{"compound": "monoclinic SSeSn", "space_group": "#10", "method": "r2SCAN+D3(BJ)", "mean atomic volume [A^3/atom]": 24.7}
{"compound": "orthorhombic AgZr2", "space_group": "#71", "method": "r2SCAN", "mean atomic volume [A^3/atom]": 21.3, "observed": "AgZr2 (I4/mmm): volume = 21.08 Å³/atom (diffraction)"}
{"compound": "orthorhombic OSY", "space_group": "#64", "method": "PBEsol", "mean atomic volume [A^3/atom]": 16.1}
{"compound": "BaCd2AgZn", "space_group": "Fmm2", "method": "PBEsol", "mean atomic volume [A^3/atom]": 24.6}
{"compound": "tetragonal InV2", "space_group": "#139", "system": "biaxially strained by -2% in the (001) plane", "method": "LDA", "mean atomic volume [A^3/atom]": 14.7}
{"compound": "tetragonal GeIn4SSb2", "space_group": "#121", "method": "PBEsol+D3(BJ)", "mean atomic volume [A^3/atom]": 30.6}
{"compound": "awaruite (FeNi3)", "system": "biaxially strained by +1.2% in the (001) plane", "method": "PBEsol", "mean atomic volume [A^3/atom]": 10.7, "observed": "unstrained FeNi3 (Pm-3m): volume = 11.14 Å³/atom (diffraction)"}
{"compound": "trigonal CGe6Si", "space_group": "#156", "method": "HSE06", "mean atomic volume [A^3/atom]": 19.8}
{"compound": "tetragonal GaGe2MgSr", "space_group": "#119", "method": "PBEsol", "mean atomic volume [A^3/atom]": 22.0}
{"compound": "monoclinic As2GaIn", "space_group": "#8", "system": "biaxially strained by -0.75% in the (001) plane", "method": "MACE-MPA-0 (machine-learned potential)", "mean atomic volume [A^3/atom]": 26.6}
{"compound": "hexagonal Sb2Te", "space_group": "P-3m1", "system": "+0.75% biaxial strain in the (10-10) plane", "method": "HSE06+D3(BJ)", "mean atomic volume [A^3/atom]": 29.8}
{"compound": "tetragonal Ag4Hf3Sc", "space_group": "#107", "method": "r2SCAN", "mean atomic volume [A^3/atom]": 19.4}
{"compound": "orthorhombic Al6CuRh", "space_group": "#65", "method": "r2SCAN", "mean atomic volume [A^3/atom]": 14.7}
{"compound": "trigonal Cl6Mo", "space_group": "#162", "method": "r2SCAN+D3(BJ)", "mean atomic volume [A^3/atom]": 24.9}
{"compound": "rhombohedral Bi2GeSe4", "space_group": "#166", "system": "1.5 GPa", "method": "LDA", "mean atomic volume [A^3/atom]": 24.8}
{"compound": "tetragonal AlSc4Zr", "space_group": "#123", "method": "optB88-vdW", "mean atomic volume [A^3/atom]": 22.2}
{"compound": "tetragonal Cd4SeTe3", "space_group": "#115", "method": "r2SCAN", "mean atomic volume [A^3/atom]": 33.6}
{"compound": "hexagonal Ca3Mg", "space_group": "#187", "method": "MACE-MPA-0 (machine-learned potential)", "mean atomic volume [A^3/atom]": 38.1}
{"compound": "tetragonal CrTa5", "space_group": "#123", "method": "PET-OMat-S (machine-learned potential)", "mean atomic volume [A^3/atom]": 17.2}
{"compound": "orthorhombic KLi2Sb", "space_group": "#59", "method": "HSE06", "mean atomic volume [A^3/atom]": 27.5}
{"compound": "BaIrZn3", "space_group": "I4mm", "method": "r2SCAN+SOC", "mean atomic volume [A^3/atom]": 21.8}
{"compound": "monoclinic BiCaSe3", "space_group": "#12", "method": "PBEsol", "mean atomic volume [A^3/atom]": 30.2}
{"compound": "rock-salt MgSe", "space_group": "Fm-3m", "method": "r2SCAN", "mean atomic volume [A^3/atom]": 20.4}
{"compound": "rhombohedral GeN3Sr3", "space_group": "#148", "method": "HSE06", "mean atomic volume [A^3/atom]": 18.8}